formula; space group; case; measured; functional; remark; result
baddeleyite-type NbNO; -; [001] axis strained uniaxially by +1.5%; -; GGA-PBE; -; "ΔE vs. the undeformed cell 2.617 meV per atom; uniaxial stress (tension positive) 5.398 GPa"
TiPtAl2; Fm-3m; at 4.5 GPa; -; GGA-PBE; -; net magnetization 0.0 Bohr magnetons per atom
titanium molybdenum vanadium silicide (Ti₂MoVSi₄); No. 25; under biaxial strain of -3% in the (010) plane; -; GGA-PBE; -; volume per atom 14 Å³ per atom
lanthanum yttrium tantalum oxide (LaYTa₂O₈); No. 5; under biaxial strain of -0.75% in the (001) plane; -; GGA-PBEsol; -; calculated bandgap 4.0 eV
ScTaO4; P-4m2; -; -; HSE06 hybrid DFT; -; calculated bandgap 4.2 eV
strontium lead zirconium oxide (SrPbZr₂O₆); No. 121; -; -; GGA-PBE; -; volume per atom 14 Å³ per atom
CsY₂CAs; No. 99; -; -; GGA-PBE; without LO-TO splitting; top zone-centre optical mode 349 1/cm
Li₄ZrTiSi₂O₁₀; No. 99; under biaxial strain of +2.4% in the (001) plane; -; PW91+U; -; CBM effective mass 2.11 m0
antimony telluride (Sb₂Te₃); -; free-standing 2D crystal; -; HSE06@PBE; -; ionization energy 5.2 eV
Fe2Pt3Ni3; P-4m2; -3% biaxial strain in the (001) plane; -; EAM (force field); -; volume per atom 12 Å³ per atom
SiGe; No. 166; (11-20) biaxial strain, ε_∥ = -1.5%, ε_⊥ = 0; Si0.5Ge0.5 (diamond-type random alloy, Fd-3m): highest zone-centre phonon 490 cm⁻¹ (film, 300 K, Raman scattering); Tersoff (force field); without LO-TO splitting; top zone-centre optical mode 526 1/cm
tungsten molybdenum telluride (WMoTe₄); No. 187; -; -; DFT-LDA; -; CBM effective mass 0.46 m0
Hf₂Zr₂Se₃S₅; -; free-standing 2D crystal, biaxial strain ε_∥ = +3%; -; GGA-PBE; -; CBM effective mass 0.51 m0
silver (Ag); -; -; -; WC; doubtful; density of electronic states g(E) within roughly 0.2 eV on either side of the Fermi level 0.257 states/eV per atom
gallium aluminum phosphide (Ga₂AlP₃); No. 156; [0001] axis strained uniaxially by +1%; -; GGA-PBEsol; -; volume per atom 20 Å³ per atom
hafnium germanate (HfGeO₄); No. 31; -; -; MACE-MPA-0 (machine-learned potential); without LO-TO splitting; top zone-centre optical mode 875 1/cm
HfNb2WN4; Pmm2; -; -; PET-MAD-S 1.6 (machine-learned potential); -; "G_VRH 174.5 GPa; VRH Young's modulus 427.4 GPa"
Pt3In7; Im-3m; -; -; DFT-LDA; doubtful; density of electronic states g(E) within roughly 0.4 eV on either side of the Fermi level 0.273 states/eV per atom
Ag-Au-Sn compound Ag₂AuSn; No. 156; -; -; WC; doubtful: it includes the strain energy of another functional's geometry; formation energy per atom 0.1 eV per atom
Al2SeS; -; sheet, on the lattice of Ga2SeS; -; GGA-PBEsol; -; lowest optical-branch frequency at the BZ center (negative for an imaginary mode) 69.32 1/cm
tetragonal perovskite calcium manganite; -; -; -; GGA-PBEsol; doubtful; m_h* (harmonic average over directions) 2.570 m0
tin silicide (Sn₅Si₃); No. 215; -; -; GGA-PBE; -; "G_VRH 30.30 GPa; VRH Young's modulus 75.41 GPa; C11 78.81 GPa; C12 34.33 GPa; C44 37.28 GPa; VRH Poisson's ratio 0.244"
titanium aluminum carbide 312 (Ti₃AlC₂); No. 194; [11-20] axis strained uniaxially by +1%; -; DFT-LDA; -; density of electronic states g(E) within roughly 0.4 eV on either side of the Fermi level 0.327 states/eV per atom
zinc-blende aluminum phosphide; No. 216; -; -; PW91; -; volume per atom 21 Å³ per atom